First-principles data

With RPBE, we obtain for Cu₃Ba₂O₄Cl₂ in I4/mmm a formation energy from the elements of -1.44 eV/atom.

With HSE06+D3, we obtain for alpha-strontium metasilicate in C2/c a unit-cell parameter a of 12.205 angstrom, a length of lattice vector b of 7.073 angstrom, a length of lattice vector c of 10.830 angstrom and an interaxial angle β of 111.48 °. In the lab, it shows a = 12.305, b = 7.129, c = 10.861 Å (single crystal, single-crystal diffraction, on the paper's own axes).

Calculations on hcp cadmium with PBE+D3 yield a unit-cell parameter a of 2.998 angstrom and a length of lattice vector c of 5.461 angstrom. Measurements on Cd (P63/mmc) find a = 2.98, c = 5.62 Å (hcp, 298 K).

With revPBE+D3, we obtain for double perovskite TaAlCa₂O₆ a unit-cell parameter a of 5.366 angstrom, a length of lattice vector b of 5.436 angstrom, a length of lattice vector c of 9.313 angstrom and an interaxial angle β of 125.05 °.

Calculations on C40 CrSi2 in P6222 with vdW-DF-cx yield a formation energy from the elements of -0.40 eV/atom. Experiment gives it a formation enthalpy of -0.334 eV/atom (298 K).

Calculations on rock-salt YN in Fm-3m with B3LYP yield a unit-cell parameter a of 4.925 angstrom. Experimentally, it has a = 4.877 Å (NaCl type, 296 K).

With BEEF-vdW, we obtain for smithsonite (ZnCO3) in R-3c a unit-cell parameter a of 4.728 angstrom and a length of lattice vector c of 15.362 angstrom. Experiment gives it a = 4.653, c = 15.026 Å (smithsonite).

Calculations on zincblende silver iodide with revPBE yield a static εr of 8.0. Experiment gives it a static permittivity of 7 (zinc blende).